Crystal, Symmetry, Case, expt., Functional, Remark, Result
orthorhombic ordered In0.25Ga0.75P0.75Sb0.25, #25, +2.4% uniaxial strain parallel to [100], -, GGA-PBE, -, lattice constant a 4.159 Å; lattice constant b 8.246 Å; lattice constant c 5.709 Å; density 4.569 g/cm³; mean distance to the nearest neighbour 2.455 Å; shortest distance from P to its first shell of neighbours 2.391 Å
orthorhombic KRbS3, #36, +3% uniaxial strain parallel to [001], -, GGA-PBEsol, -, volume 28 Å³/atom
orthorhombic CoNd2O4, #69, -, -, GGA-PBEsol, not the ground state, volume 12 Å³/atom
tetragonal Hf8N5, #115, +2.4% uniaxial strain parallel to [001], -, r²SCAN, doubtful, energy relative to the unstrained cell 6.986 meV/atom
AuIn2, Fm-3m, -, volume = 22.91 Å³/atom (diffraction), SevenNet-l3i5 (machine-learned potential), -, volume 25 Å³/atom
YF3, Pm-3m, -, YF3 (Pnma): volume = 11.95 Å³/atom (diffraction), AM05, -, volume 21 Å³/atom
trigonal ordered Zn0.5Cd0.5Se0.5Te0.5, #156, (11-20) plane strained biaxially by -1%, -, Stillinger-Weber (force field), -, volume 28 Å³/atom
tetragonal AlP2Sb, #115, -, -, RPBE, -, density of states within about 0.2 eV of the Fermi level 0.306 states/eV per atom; mean Fermi velocity 4.750 10⁵ m/s
A15 SbTa3, -, -, volume = 18.24 Å³/atom (diffraction), GGA-PBEsol, -, volume 18 Å³/atom
monoclinic InN4Sc2Y, #10, -, -, GGA-PBE, -, density 5.723 g/cm³; mean distance to the nearest neighbour 2.296 Å; lattice constant a 5.679 Å; lattice constant b 3.306 Å; lattice constant c 5.746 Å; β of the conventional cell 109.9 °
monoclinic CN5Ti6, #12, (100) plane strained biaxially by +1%, -, GGA-PBEsol, -, volume 10 Å³/atom
SSeSn, -, "sheet, in-plane εxx = εyy = +2%", -, HSE06@PBE, -, calculated band gap 1.6 eV